DFT results

* BiClO4Sb2 [P4/mmm]: r2SCAN+rVV10 net spin moment 0.00 μB per atom
* Co4F13Tl3 [I4/mmm]: PET-OMat, harmonic (on a structure that the potential relaxed and DFT didn't) frequency of the softest zone-centre optic mode with a machine-learning interatomic potential (negative when imaginary) 28 cm-1, maximum phonon frequency at Γ from a machine-learned interatomic potential (no NAC) 704 cm-1, lowest cell-doubling zone-boundary phonon frequency (MLIP, imaginary modes shown as negative) 13 cm-1, imaginary soft-mode frequency from an ML potential (most negative value, 0 if none) 0 cm-1, highest phonon frequency from a machine-learned interatomic potential 704 cm-1, ⟨ωph⟩ (ML potential) 197 cm-1
* Cl3CsNb [P63/mmc]: PBE density ρ 3.75 g cm⁻³, energy above the convex hull of competing phases 170 meV atom⁻¹, cohesive energy 3.83 eV atom⁻¹
* Ba4ORbSb3 [I4/mcm]: r2SCAN+rVV10 density ρ 5.11 g cm⁻³, energy above the convex hull of competing phases -29 meV atom⁻¹, cohesive energy 3.90 eV atom⁻¹
* sodium yttrium sulfide [R-3m]: r2SCANh volume 22.6 Å³ per atom [experiment: volume 22.49 Å³/atom (302 K, diffraction)]
* CsF6RbSr2 [Fm-3m]: HSE06 calculated smallest direct band-gap energy Eg,dir 8.06 eV
* potassium borohydride [Pm-3n]: r²SCAN volume 17.4 Å³ per atom [experiment: KBH4 (P42/nmc): volume 12.01 Å³/atom (diffraction)]
* PrAu5Zn [I-4m2]: r²SCAN density ρ 14.60 g cm⁻³, D(EF) 0.35 per eV per atom
* B2Ca3Li4O8 [C2/m]: r²SCAN density ρ 2.66 g cm⁻³, energy above the convex hull of competing phases 64 meV atom⁻¹, cohesive energy 5.51 eV atom⁻¹
* AsRbSe3Sn [Cm]: r2SCAN+rVV10 density ρ 4.49 g cm⁻³, energy above the convex hull of competing phases 87 meV atom⁻¹, cohesive energy 3.17 eV atom⁻¹
* Al2CoGaO6 [R3]: r2SCAN+U density ρ 5.26 g cm⁻³, energy above the convex hull of competing phases 38 meV atom⁻¹
* Cd2P2Ra [I4/mmm]: HSE06 calculated smallest direct band-gap energy Eg,dir 1.13 eV
* Ta5Os4Ir7 [P-42m]: PBE formation energy -0.45 eV atom⁻¹
* MoSbSe2 [P3m1]: HSE06 calculated smallest direct band-gap energy Eg,dir 1.88 eV
* Cl6Mo3Te6W2 [Cm]: r2SCAN+rVV10 net spin moment 0.00 μB per atom
* Co2GeLi [Fm-3m]: r²SCAN volume 10.8 Å³ per atom [experiment: volume 11.41 Å³/atom (diffraction)]
* SbTi7 [Im-3m]: PBE density ρ 5.39 g cm⁻³, energy above the convex hull of competing phases 95 meV atom⁻¹, cohesive energy 5.05 eV atom⁻¹, D(EF) 1.97 per eV per atom
* Sn3Se2Br2 [C2/m]: DD-RSH-CAM with spin-orbit coupling calculated minimum direct energy gap less the fundamental gap with the dielectric-dependent range-separated hybrid DD-RSH-CAM 0.36 eV
* GeReTi [P4/nmm]: r²SCAN density ρ 10.69 g cm⁻³, energy above the convex hull of competing phases 228 meV atom⁻¹, cohesive energy 5.66 eV atom⁻¹, D(EF) 1.01 per eV per atom
* Bi2O3Se2Th [P4/nmm]: a Pourbaix diagram (r2SCAN, with tabulated energies of ions and oxides) peak proportion of atoms other than oxygen and hydrogen passing into solution or the gas phase in the −0.7 to 0.7 V window at pH 1 100 %, V(O-containing solid products)/V(parent) at maximum ΔG_pbx over −0.7 to 0.7 V, pH 1 0.0, highest energy above the Pourbaix hull at pH 1 for potentials from −0.7 to 0.7 V 0.61 eV atom⁻¹
* KTiF5 [Imma]: r2SCAN+U volume 15.5 Å³ per atom
* HgSe2Th [R-3m]: r2SCAN+rVV10 volume 34.6 Å³ per atom
* Ru2SiZr [Fm-3m]: r²SCAN calculated E_gap 0.40 eV
* B3HNaNb [Cmcm]: r²SCAN density ρ 3.67 g cm⁻³, cohesive energy 5.21 eV atom⁻¹, D(EF) 0.12 per eV per atom